Compound, Symmetry, System, measured, Theory, Remark, V/N [Å³/atom]
tetragonal AlAg, P4/nmm, 2/2 superlattice, AlAg (R-3m): volume = 17.18 Å³/atom (diffraction), PBE, -, 17.0
tetragonal AgCuNiIn, P4/mmm, 1/1 superlattice, -, r²SCAN, -, 14.8
tetragonal Ba₄BiSb, P4/mmm, 2/2 superlattice, -, WC, -, 41.6
rhombohedral CoRuO₃, R3c, -, -, WC, not the ground state; doubtful, 9.5